{"compound": "VRh3", "space_group": "Pm-3m", "system": "+1.6% biaxial strain in the (001) plane, other dimensions held", "method": "DFT (LDA)", "remark": "doubtful: the average over energy may be far from the value at the Fermi level itself, and can even change the other way", "density of states within about 0.2 eV of the Fermi level [states/eV per atom]": 0.645}
{"compound": "Ag4Ge2S4TeSe", "space_group": "Cm", "system": "-1% biaxial strain in the (001) plane", "method": "DFT-r2SCAN", "remark": "doubtful", "hole mass (harmonic mean over directions) [m_e]": 0.776}
{"compound": "Ti₃Te₄", "space_group": "C2/m", "system": "at 3 GPa", "method": "GAM", "volume [Å³ per atom]": 23}
{"compound": "NbIr2Al", "space_group": "Fm-3m", "method": "DFT-PBEsol", "remark": "without LO-TO splitting", "highest zone-center phonon [cm⁻¹]": 276}
{"compound": "Ca4Bi2O", "space_group": "I4/mmm", "method": "DFT-PBEsol", "hole mass (harmonic mean over directions) [m_e]": 0.177}
{"compound": "Mg₂Sc₂Co", "space_group": "I4/mmm", "method": "BEEF-vdW", "volume [Å³ per atom]": 20}
{"compound": "Co₃Ni", "space_group": "P6̄m2", "system": "-0.5% biaxial strain in the (0001) plane", "method": "PBEsol+SOC", "magnetic moment [μB per atom]": 1.4}
{"compound": "MnFeSi₂", "space_group": "P4/mmm", "method": "DFT-r2SCAN", "volume [Å³ per atom]": 10}
{"compound": "KNaTl₂Cl₈", "space_group": "I4̄", "system": "-2% uniaxial strain along [100]", "method": "DFT-PBEsol", "remark": "doubtful", "hole mass (harmonic mean over directions) [m_e]": 2.024}
{"compound": "NbMoCu3Al3", "space_group": "Pmm2", "system": "+1.2% uniaxial strain along [001]", "method": "DFT-r2SCAN", "density of states within about 0.2 eV of the Fermi level [states/eV per atom]": 0.530, "energy relative to the unstrained cell [meV/atom]": 0.628, "uniaxial stress, positive in tension [GPa]": 1.112}
{"compound": "Ca₅Ga₄Ge", "space_group": "P4/mmm", "method": "DFT (LDA)", "volume [Å³ per atom]": 22}
{"compound": "Hg₃S₂Te", "space_group": "P6₃mc", "method": "DFT-r2SCAN", "shear modulus (Hill average) [GPa]": 12.89, "Young's modulus (Hill average) [GPa]": 35.61, "elastic constant C11 [GPa]": 67.39, "elastic constant C12 [GPa]": 43.69, "elastic constant C13 [GPa]": 35.75, "elastic constant C33 [GPa]": 83.28}
{"compound": "MgIr₂Pb₂", "space_group": "Pmmn", "system": "on the lattice of MgIr2Sn2", "method": "MS1", "density of states within about 0.2 eV of the Fermi level [states/eV per atom]": 0.416}
{"compound": "CaAg₆Ge₂", "space_group": "P4/mmm", "system": "+2% biaxial strain in the (001) plane", "method": "DFT-r2SCAN", "density of states within about 0.2 eV of the Fermi level [states/eV per atom]": 0.256, "energy relative to the unstrained cell [meV/atom]": 3.978, "mean in-plane stress, positive in tension [GPa]": 1.571}
{"compound": "Zn₂BiI", "space_group": "P4/mmm", "method": "PET-OMat-S (machine-learned potential)", "remark": "without LO-TO splitting", "highest zone-center phonon [cm⁻¹]": 104}
{"compound": "Nb₃Ru₃Ga₂", "space_group": "R3m", "method": "PET-MAD-S 1.6 (machine-learned potential)", "formation energy [eV per atom]": -0.4}
{"compound": "BiSeBr", "space_group": "P2₁/m", "method": "DFT (LDA)", "median energy of the optical transitions [eV]": 3.563}
{"compound": "TaRuCu₄", "space_group": "F4̄3m", "method": "SevenNet-0 (machine-learned potential)", "volume [Å³ per atom]": 13}
{"compound": "MnCoO₄", "space_group": "P2₁", "method": "r2SCAN+D3(BJ)", "remark": "doubtful", "volume [Å³ per atom]": 10}
{"compound": "LiCo₂Si", "space_group": "Fm3̄m", "method": "DFT-r2SCAN", "density of states within about 0.2 eV of the Fermi level [states/eV per atom]": 0.388, "mean Fermi velocity [10⁵ m/s]": 5.390}
{"compound": "HfSnPtTe₆", "space_group": "P3m1", "system": "at 4.5 GPa", "method": "vdW-DF-cx", "density of states within about 0.2 eV of the Fermi level [states/eV per atom]": 0.405}
{"compound": "HgO", "space_group": "Pm3̄m", "system": "on the lattice of CdO", "method": "DFT-r2SCAN", "theoretical band gap [eV]": 0.0, "lab value": "unstrained HgO (Pnma): band gap 1.9 eV (powder)"}
{"compound": "AuVF6", "space_group": "R-3", "method": "DFT-r2SCAN", "volume [Å³ per atom]": 14}
{"compound": "LiCr₂IO₆", "space_group": "R3", "method": "PET-OMat-S (machine-learned potential)", "shear modulus (Hill average) [GPa]": 57.23, "Young's modulus (Hill average) [GPa]": 146.4, "elastic constant C11 [GPa]": 208.7, "elastic constant C12 [GPa]": 96.11, "elastic constant C13 [GPa]": 67.26, "elastic constant C33 [GPa]": 142.7}
{"compound": "chalcopyrite LiGaTe₂", "method": "DFT-PBEsol", "remark": "doubtful", "electron effective mass [electron masses]": 0.50}
{"compound": "ScSiNO₂", "space_group": "Imma", "method": "SevenNet-l3i5 (machine-learned potential)", "lowest optical phonon at the zone centre (negative if imaginary) [cm⁻¹]": -73.29}
{"compound": "ErTl₃", "space_group": "Pm3̄m", "method": "DFT-PBEsol", "largest spin moment on one atom [μB]": 2.383}
{"compound": "Mg₂AlBiO₆", "space_group": "R3", "system": "+0.8% biaxial strain in the (0001) plane", "method": "DFT-r2SCAN", "electron effective mass [electron masses]": 0.43}
{"compound": "Hf₅ZrGa₂O₂", "space_group": "Amm2", "method": "DFT-PBEsol", "formation energy [eV per atom]": -1.4}
{"compound": "In2Ga3P5", "space_group": "Cm", "system": "+1.2% uniaxial strain along [010]", "method": "SevenNet-0+D3(BJ) (machine-learned potential)", "volume [Å³ per atom]": 22}
{"compound": "YSc₃InN₅", "space_group": "Imm2", "method": "DFT-r2SCAN", "onset of strong absorption (10 per μm) [eV]": 2.202, "reflectance at 589 nm [%]": 31.75, "refractive index at 589 nm": 3.549, "extinction coefficient at 589 nm": 0.326, "refractive index at 193 nm": 2.598, "extinction coefficient at 193 nm": 1.662}
{"compound": "Hg₂GeTe₄", "space_group": "I4̄", "system": "-2% biaxial strain in the (100) plane", "method": "DFT-r2SCAN", "volume [Å³ per atom]": 33}